1. KCuZrSe3 (space group Cmcm): DFT-r2SCAN atomic volume 24.3 Å³/atom
2. Ca3HgTl (space group I4/mcm): DFT-r2SCAN atomic volume 30.9 Å³/atom
3. LiMn3P2 (space group P-4m2): DFT-r2SCAN atomic volume 15.6 Å³/atom
4. FrMnF6 (space group Pbca): r2SCAN+U atomic volume 17.8 Å³/atom
5. K2PdP2 (space group Cmcm): DFT-PBE atomic volume 28.3 Å³/atom; vs experiment: volume 26.05 Å³/atom (diffraction)
6. NaMn2AsTe (space group P3m1): r2SCAN+rVV10 atomic volume 23.9 Å³/atom
7. Ga2Te5 (space group I4/m): DFT-PBE atomic volume 33.6 Å³/atom
8. Ac2Ti3O9 (space group P4/mmm): DFT-r2SCAN atomic volume 13.1 Å³/atom
9. V2RuOs (space group Fm-3m): DFT-r2SCAN atomic volume 13.6 Å³/atom
10. Ba3Tl2Pb7 (space group C2/m): DFT-r2SCAN atomic volume 34.1 Å³/atom
11. U2ZrB2N3 (space group Cmmm): DFT-r2SCAN atomic volume 11.8 Å³/atom
12. GdAg2Si2 (space group I4/mmm): DFT-r2SCAN atomic volume 18.6 Å³/atom
13. LiSbO3 (space group C2/m): DFT-PBE atomic volume 12.1 Å³/atom; vs experiment: LiSbO3 (Pnna): volume 10.78 Å³/atom (diffraction)
14. Ca2MgMoO6 (space group P21/c): r2SCANh atomic volume 11.4 Å³/atom
15. Rb2NaTlF6 (space group Fm-3m): DFT-HSE06 atomic volume 17.5 Å³/atom
16. ZrNi4Si3 (space group P4/mmm): DFT-r2SCAN atomic volume 13.0 Å³/atom